DFT results

| Crystal | Space group | Case | Method | Remark | Result | experiment |
|---|---|---|---|---|---|---|
| TiSnBa$_2$O$_6$ | Amm2 | (001) plane strained biaxially by +0.5% | DFT-PBEsol | - | mean atomic volume 13.6 Å³/atom | - |
| Ta2O5 | Cmmm | -3.6% biaxial strain in the (001) plane, other dimensions held | DFT-PBEsol | - | calculated smallest valence-to-conduction band gap at the same k-point 2.662 eV | unstrained Ta2O5 (Amm2): band gap = 4.0 eV (powder, diffuse reflectance) |
| GaS | R-3m | -2.4% biaxial strain in the (0001) plane | r2SCAN+rVV10 | - | mean atomic volume 20.9 Å³/atom | unstrained GaS (P63/mmc): volume = 21.57 Å³/atom (diffraction) |
| VMoS$_2$Se$_2$ | P$\bar{6}$m2 | - | DFT (LDA) | - | DOS near E$_F$ (about ±0.2 eV) 0.529 states/eV per atom; maximum local spin moment 0.000 μB; spin polarization near the Fermi level -4.72 % | - |
| NaFeN | P63mc | +1% biaxial strain in the (10-10) plane | DFT-HSE06 | - | calculated band-gap energy 1.02 eV | - |
| ScAgP$_2$O$_7$ | I$\bar{4}$m2 | P = 2.5 GPa | rVV10 | doubtful: the gap is so narrow that the bands may be crossed or inverted | calculated band-gap energy 0.13 eV | - |
| ordered In$_{0.25}$Ga$_{0.375}$Al$_{0.375}$N | Pm | (100) plane strained biaxially by +0.5% | DFT-PBEsol | - | hole eff. mass (directional harmonic avg.) 0.530 m_e; energy relative to the unstrained structure 0.510 meV per atom; average in-plane stress (tensile positive) 1.490 GPa | - |
| In$_2$CTe | R3m | (0001) biaxial strain, ε$_∥$ = +1.5%, ε$_⊥$ = 0 | PW91 | - | DOS near E$_F$ (about ±0.2 eV) 0.017 states/eV per atom | - |